crystal, space group, functional, average volume per atom [Å3/atom], measured
AuCu3-type ScIn3, "Pm-3m, No. 221", MACE-MPA-0 (machine-learned potential), 23.3, volume 22.18 Å³/atom (diffraction)